Formula, Symmetry, System, Theory, Result, measured
MnAu2, I4/mmm, pressure: 15 GPa, AM05, magnetic moment 1.31 μB/atom, "MnAu2 (tetragonal, I4/mmm) at ambient pressure: saturation moment per atom 1.13 μB (in a saturating field, field-induced ferromagnetic state, fields up to 300 kOe, pulsed-field magnetization)"
MoAs, I41md, -, PBE, formation energy -0.13 eV/atom, -
SnSi2, I-4m2, cell parameters taken from GeSi2, MACE-MPA-0 (machine-learned potential), elastic constant C44 20.43 GPa; Poisson's ratio (Hill average) 0.444; longitudinal speed of sound in a polycrystal 6.073 km/s; transverse speed of sound in a polycrystal 1.931 km/s; elastic Debye temperature 236.2 K, -
KSrFe4As4, C2/m, -, SevenNet-0 (machine-learned potential), lowest optical phonon at the zone centre (negative if imaginary) 65.23 cm⁻¹, -
Ge5Si7, Cm, -, GFN1-xTB (tight binding), volume 22.9 Å³/atom, -
PdNi, P-6m2, -, LDA, magnetic moment 0.51 μB/atom, -
SbNbP2Cl2, P-6m2, -, PBE, calculated band gap 0.00 eV, -
PdGa2, I4/mcm, -, r2SCAN, density of states within about 0.2 eV of the Fermi level 0.385 states/eV per atom, -
GeBi2Te4, -, "sheet, +0.5% biaxial strain in its plane", PET-OMAD-S (machine-learned potential), "energy relative to the unstrained cell 0.256 meV/atom; mean in-plane stress, positive in tension 0.346 N/m", -
ordered GaP0.5As0.5, P3m1, +3% isotropic strain within the (0001) plane, LDA, "energy relative to the unstrained cell 21.20 meV/atom; mean in-plane stress, positive in tension 5.119 GPa", -
MnH2O2, P-3m1, cell parameters taken from MgH2O2, LDA, shear modulus (Hill average) 40.56 GPa; Young's modulus (Hill average) 107.3 GPa; elastic constant C11 179.7 GPa; elastic constant C12 93.34 GPa; elastic constant C13 61.56 GPa; elastic constant C33 137.4 GPa, -
ordered In0.5Ga0.5Se, R3m, +3% isotropic strain within the (0001) plane, PBE+D3(BJ), lattice constant a 4.013 Å; lattice constant c 23.84 Å; density 5.132 g/cm³; mean distance to the nearest neighbour 2.597 Å; shortest distance from Se to its first shell of neighbours 2.552 Å; longest distance from Se to its first shell of neighbours 2.655 Å, -
K2Al2SO3, R-3m, -, PBE, formation energy -2.14 eV/atom, -
demicheleite-(Cl) (BiSCl), -, -, optB88-vdW, calculated band gap 1.77 eV, band gap 1.9 eV (powder)
ordered MoS1.5Te0.5, P3m1, +1.5% axial strain in the [0001] direction, PBE+D3(BJ), lattice constant a 3.228 Å; lattice constant c 12.64 Å; density 6.049 g/cm³; mean distance to the nearest neighbour 2.459 Å; shortest distance from S to its first shell of neighbours 2.398 Å; longest distance from S to its first shell of neighbours 2.421 Å, -
B2 TaRu, Pm-3m, -, r2SCAN, density 14.86 g/cm³; mean distance to the nearest neighbour 2.735 Å; lattice constant a 3.159 Å; shortest distance from Ru to another atom 2.735 Å, "a = 3.187 Å (diffraction); TaRu (L1_0, P4/mmm): density 14.83 g/cm³"
ordered AlP0.4As0.6, Imm2, cell parameters taken from Ga5P2As3, r2SCAN, calculated band gap 1.66 eV, -
InGaAl2O6, P-3m1, -, WC, hole mass (harmonic mean over directions) 1.454 m_e, -
Cd3ZnSSe3, Pm, +2.4% isotropic strain within the (001) plane, PBE0@PBE, calculated band gap 2.02 eV, -
AuAlSSe, P3m1, -, HSE06, calculated band gap 0.00 eV, -
FeCoNi2, Pmm2, +0.5% axial strain in the [001] direction, MEAM (force field), volume 11.3 Å³/atom, -
Zr3Si5C8, P3m1, -, SevenNet-l3i5 (machine-learned potential), volume 12.8 Å³/atom, -
W2B, I4/mcm, -, LDA, density 17.63 g/cm³; mean distance to the nearest neighbour 2.357 Å; lattice constant a 5.497 Å; lattice constant c 4.719 Å; mean distance from the W site to its 15 nearest neighbours 2.733 Å, "density 17.14 g/cm³ (γ, tetragonal), a = 5.564, c = 4.74 Å (γ, tetragonal)"
HfMoN2, P-6m2, pressure: 15 GPa, r2SCAN, volume 10.4 Å³/atom, -